PBE+D3(BJ) run on tetragonal Fe2SSe in P4mm (remark: doubtful) finished: lattice constant a = 3.609 Å, lattice constant c = 5.078 Å, density = 5.592 g/cm³, mean distance to the nearest neighbour = 2.186 Å, mean spacing of the layers = 5.078 Å
r2SCAN+rVV10 run on BiScSTe2 in R3m finished: volume = 28.7 Å³/atom
optB88-vdW run on W3S4Se2 in Cm (remark: doubtful) finished: mean electron effective mass = 0.60 m_e
GGA-PBEsol run on cubic Cu3Cd3P4 in P-43m finished: density of states within about 0.4 eV of the Fermi level = 0.458 states/eV per atom
r²SCAN run on tetragonal Nb2Mo3 in I4/mmm, (110) facet, 4.5-Å-thick slab finished: mean distance to the nearest neighbour = 2.574 Å, distance between the film's outermost nuclei = 2.215 Å, shortest distance between two atoms = 2.530 Å
PET-OMat-S (machine-learned potential) run on trigonal AgCuAl3 in P3m1, (11-20) facet, 4.2-Å-thick slab finished: surface energy = 0.82 J/m2
GGA-PBEsol run on orthorhombic ZrBeSi in Cmcm, neutral antisite beryllium on the silicon sublattice (BeSi), biaxially strained by +0.75% in the (10-10) plane (ordered-cell indices), supercell of 24 atoms, chemical potentials of the pure elements finished: formation energy = 1.55 eV
r2SCAN+D3(BJ) run on monoclinic GaAl5N6 in Cm, neutral antisite gallium on the aluminum sublattice (GaAl) (site 3 of 5), 36 atoms per supercell finished: theoretical widest gap near the Fermi level = 4.061 eV, theoretical gap between filled and empty levels = 4.061 eV
DFT-LDA run on cubic Ti4Co7Ge6 in Im-3m, neutral antisite cobalt on the titanium sublattice (CoTi), 34 atoms per supercell finished: mean outward shift of the defect site's first shell of neighbours = -0.057 Å, largest shift of a host atom = 0.113 Å
DFT-LDA run on trigonal CoAuAl3 in P3m1, (11-20) facet, 4.1-Å-thick slab finished: surface energy = 1.68 J/m2
GGA-PBEsol run on MgSiO3 in R3c, (11-20) surface, 4.8 Å film finished: surface energy = 1.25 J/m2
MACE-MPA-0 (machine-learned potential) run on orthorhombic HfSnSiGeO8 in Imm2 finished: energy of mixing from Sn2SiGeO8 and Hf2SiGeO8 in the Immm structure = 5.903 meV/atom
GGA-PBEsol run on TiZr2S6, sheet finished: mean distance to the nearest neighbour = 2.471 Å, height between the outermost atoms = 2.967 Å, lattice constant a = 3.549 Å, lattice constant b = 18.41 Å, mean distance from Zr to its 6 nearest neighbours = 2.537 Å
revPBE run on tetragonal WGe2 in I4/mmm, (001) facet, 12.4-Å-thick slab finished: density of states within about 0.2 eV of the Fermi level = 0.724 states/eV per atom
GGA-PBE run on monoclinic LaLuSc2Al4O12 in C2/m finished: formation energy = -3.15 eV/atom
rev-vdW-DF2 run on tetragonal Cr2SeTe in P4mm, two-dimensional (2D) nanosheet, 2L finished: mean distance to the nearest neighbour = 2.473 Å, height between the outermost atoms = 9.986 Å, mean spacing of the layers = 6.422 Å
r²SCAN run on Te5Se in C2, Bi substituting for Se, 1 in 6 (remark: doubtful) finished: substitution energy = 0.05 eV
MACE-MPA-0 (machine-learned potential) run on monoclinic HfTiMoN3 in Pm finished: elastic Debye temperature = 495.2 K
HSE06@PBE run on monoclinic Cd3ZnSe4 in Cm, (010) facet, 8.4-Å-thick slab finished: theoretical smallest direct gap = 2.494 eV
GGA-PBE run on triclinic Ga8Al2As3PSb6 in P1 finished: formation energy = -0.23 eV/atom
GGA-PBEsol run on Ge2Sb2Te5 in Cm finished: lattice constant a = 13.35 Å, lattice constant b = 6.007 Å, lattice constant c = 9.428 Å
GGA-PBE run on tetragonal YTaGa6 in I4mm, (100) facet, 4.0-Å-thick slab (remark: doubtful: the cells may differ in a second way, such as a distortion that only some of them made, so their differences needn't come from the stated change) finished: surface energy = 1.05 J/m2
WC run on La4Sn2Pb in I-42d finished: formation energy = -0.73 eV/atom
GGA-PBE run on ReSTe in I-4m2 finished: lattice constant a = 7.200 Å, lattice constant c = 10.18 Å
GGA-PBE run on rhombohedral FePd in R-3m, gold at the palladium position (AuPd), 1 out of 16 finished: density of states within about 0.4 eV of the Fermi level = 0.966 states/eV per atom, spin polarisation near the Fermi level = -65.37 %, net spin moment of the cell = 50.31 μB, largest spin moment on one atom = 2.915 μB
PET-MAD-S 1.6 (machine-learned potential) run on tetragonal Cs2PtCl5F in I4mm finished: formation energy = -1.67 eV/atom
r²SCAN run on AuCuSn2, (10-10)-oriented film, approximately 7 Å thick, with Ge on the outermost Sn sites finished: density of states within about 0.2 eV of the Fermi level = 0.426 states/eV per atom
GGA-PBEsol run on FeSi-type CrSi finished: lattice constant a = 4.556 Å, density = 5.625 g/cm³, mean distance to the nearest neighbour = 2.291 Å, shortest distance between two atoms = 2.291 Å; vs experiment: a = 4.629 Å (cubic B20, X-ray diffraction), density = 5.44 g/cm³ (FeSi type)
PET-OMAD-S (machine-learned potential) run on rock-salt NbC in Fm-3m, (001) surface, 13.4 Å film finished: surface energy = 1.43 J/m2; vs experiment: NbC (Fm-3m): mean surface energy = 2.35 J/m²
GGA-PBEsol run on Li8HfO6 in R-3, N substituting for O, 16.7% N finished: net spin moment of the cell = 1 μB, largest spin moment on one atom = 0.867 μB
PBE+D3(BJ) run on monoclinic MoSeS in Pm, two-dimensional (2D) nanosheet, 1L nanosheet finished: ionization energy = 5.53 eV
GGA-PBEsol run on CdZnTe2 in P3m1, B substituting for Zn, under +1.5% of biaxial strain in the (0001) plane, 1 in 9 (remark: doubtful) finished: net spin moment of the cell = 0.498 μB, largest spin moment on one atom = 0.069 μB